DFT results

Crystal & Symmetry & Case & Method & Remark & Result & experiment \\
\hline
Sn$_{5}$Ge$_{3}$Si$_{2}$ & Cm, #8 & biaxial ε$_{∥}$ = -0.5%, (001) plane & DFT-PBE & - & calculated band gap 0.00 eV & - \\
ZnSnF$_{6}$ (zinc hexafluorostannate) & Pm, #6 & biaxial ε$_{∥}$ = +1%, (100) plane & SevenNet-0+D3(BJ) (machine-learned potential) & - & volume 13.3 Å³ per atom & unstrained ZnSnF6 (R-3): volume 13.55 Å³/atom (diffraction) \\
wurtzite indium monoantimonide & P6$_{3}$mc, #186 & [1-100] axis strained uniaxially by +0.8% & PBE+D3 & - & volume 36.0 Å³ per atom & unstrained InSb (F-43m): volume 34.12 Å³/atom (diffraction) \\
intermetallic CaMnZn & P4/nmm, #129 & - & DFT-PBEsol & - & volume 20.4 Å³ per atom & - \\
Sr2TiHfO6 & I4/m & - & SevenNet-0+D3(BJ) (machine-learned potential) & without LO-TO splitting & highest zone-center phonon 811 cm⁻¹ & - \\
indium gallium aluminum antimonide In$_{2}$GaAlSb$_{4}$ & Pmm2, #25 & - & MACE-MPA-0 (machine-learned potential) & - & elastic Debye temperature 208.5 K & - \\
Cd$_{4}$As$_{2}$S & P3m1, #156 & biaxial ε$_{∥}$ = -3%, (0001) plane & MACE-MPA-0 (machine-learned potential) & - & energy relative to the unstrained cell 14.23 meV/atom; mean in-plane stress, positive in tension -2.596 GPa & - \\
intermetallic SrY & Cmmm, #65 & - & DFT-PBEsol & - & density 3.842 g/cm³; mean distance to the nearest neighbour 3.633 Å; lattice constant a 4.075 Å; lattice constant b 6.017 Å; lattice constant c 6.223 Å; mean distance from the Y site to its 8 nearest neighbours 3.676 Å & - \\
InGaN2 & I-42d & - & hybrid DFT (HSE06) & - & calculated smallest direct gap 1.504 eV & In0.5Ga0.5N (alloy, wurtzite, P63mc): band gap 1.75 eV (film, 295 K, optical absorption) \\
Al$_{3}$NO$_{3}$ & R-3m, #166 & [0001] axis strained uniaxially by -1% & PET-OMat-S+D3(BJ) (machine-learned potential) & - & volume 9.1 Å³ per atom & - \\
ZnO (zinc monoxide) & - & [1-100] axis strained uniaxially by +1% & DFT (LDA) & - & volume 11.4 Å³ per atom & unstrained ZnO (P63mc): volume 11.90 Å³/atom (293 K, diffraction) \\
CSi$_{2}$ & P-3m1, #164 & [11-20] axis strained uniaxially by +0.75% & Tersoff (force field) & - & volume 12.8 Å³ per atom & - \\
Ca$_{3}$PCl$_{3}$ perovskite & - & in the unit cell of Ca$_{3}$AsCl$_{3}$ & WC & - & calculated smallest direct gap 1.744 eV & - \\
SbTe$_{4}$ & P4/mcc, #124 & biaxial ε$_{∥}$ = +2.4%, (001) plane & rev-vdW-DF2 & - & mean in-plane stress, positive in tension 1.534 GPa & - \\
tausonite (strontium titanium trioxide) & - & - & DFT (LDA) & without LO-TO splitting & highest zone-center phonon 565 cm⁻¹ & highest zone-centre phonon 546 cm⁻¹ (cubic perovskite, earlier experimental reports) \\
α-hafnium metal & - & - & DFT-PBEsol & doubtful & mean Fermi velocity 3.507 10⁵ m/s & - \\